{"compound": "hafnium zirconium titanium oxide HfZrTi₂O₈", "space_group": "I-4, tetragonal", "method": "r2SCAN", "density [g/cm³]": 6.409, "mean distance to the nearest neighbour [Å]": 1.898, "lattice constant a [Å]": 4.951, "lattice constant c [Å]": 10.43, "mean distance from Zr to its 4 nearest neighbours [Å]": 2.143, "mean distance from Ti to its 4 nearest neighbours [Å]": 1.851}
{"compound": "Ge₂SiC", "space_group": "P3m1, trigonal", "system": "(11-20) face, 9.0 Å thin film", "method": "RPBE", "electron affinity [eV]": 4.45}
{"compound": "Ga₂SeS", "space_group": "P-3m1, trigonal", "method": "PET-OMat-S+D3(BJ) (machine-learned potential)", "volume [Å³ per atom]": 23.0}
{"compound": "Ga2AlN3", "space_group": "Cm", "system": "S substituting for N (site 5 of 6), 5.56% S", "method": "PBEsol+D3(BJ)", "computed widest gap near the Fermi level [eV]": 2.107, "computed gap between filled and empty levels [eV]": 0.000, "measured": "Ga2AlN3 (alloy, P63mc): band gap 4.09 eV (film, photoluminescence peak)"}
{"compound": "ScAgP₂S₆", "space_group": "P-31c, trigonal", "system": "free-standing 2D crystal, 1L", "method": "r2SCAN", "electron affinity [eV]": 4.08}
{"compound": "tungsten molybdenum nitride WMoN₂", "space_group": "Pmm2, orthorhombic", "system": "(110) face, 9.1 Å thin film", "method": "PBEsol", "work function [eV]": 3.92}
{"compound": "VAsO5", "space_group": "Pmn21", "method": "PBE+D3(BJ)", "lattice constant a [Å]": 3.596, "lattice constant b [Å]": 4.673, "lattice constant c [Å]": 10.95}
{"compound": "lithium manganese sulfide LiMnS₂", "space_group": "R-3m, rhombohedral", "system": "(11-20) face, 5.3 Å thin film", "method": "PBE", "remark": "not the ground state", "density of states within about 0.2 eV of the Fermi level [states/eV per atom]": 0.302, "spin polarisation near the Fermi level [%]": 97.40, "largest spin moment on one atom [μB]": 3.841}